Simulation summary

scandium aluminate in R-3 by r2SCAN meta-GGA → volume 10.0 Å³/atom [expt.: ScAlO3 (Pnma): volume = 9.30 Å³/atom (293 K, diffraction)]
FeB-type titanium monosilicide, +3% (010) biaxial strain by DFT (PBEsol) → volume 15.1 Å³/atom
AlB2-type chromium diboride in P6/mmm by DFT (PBEsol) (remark: not the ground state) → volume 7.4 Å³/atom [expt.: volume = 7.82 Å³/atom (diffraction)]
ZnPb3 in P6_3/mmc by MS2 → volume 26.4 Å³/atom
selenium in C2/m, at 4.5 GPa by r2SCAN meta-GGA → volume 21.4 Å³/atom [expt.: Se (P21/c) at ambient pressure: volume = 28.47 Å³/atom (173 K, diffraction)]
L10 FeNi in P4/mmm, +2% biaxial strain in the (001) plane by DFT (PBEsol) → volume 11.0 Å³/atom [expt.: unstrained FeNi (P4/mmm): volume = 11.49 Å³/atom (diffraction)]
Y2Ru2GeSi in Pmn2_1, [100] axis strained uniaxially by +0.5% by PET-OMat-S (machine-learned potential) → volume 18.5 Å³/atom
arsenic in Pm-3m by PET-OMat-S (machine-learned potential) → volume 20.4 Å³/atom [expt.: As (R-3m): volume = 21.52 Å³/atom (299 K, diffraction)]
Mo3SnS8 in Imm2 by rev-vdW-DF2 → volume 19.2 Å³/atom
Au3Ni3Sn2 in P-6m2 by DFT (PBE) → volume 16.8 Å³/atom
Hf2TaSe6 in P-3m1 by rev-vdW-DF2 → volume 23.7 Å³/atom
bcc nickel by PET-OMat-S (machine-learned potential) → volume 10.8 Å³/atom [expt.: Ni (Fm-3m): volume = 10.94 Å³/atom (293 K, diffraction)]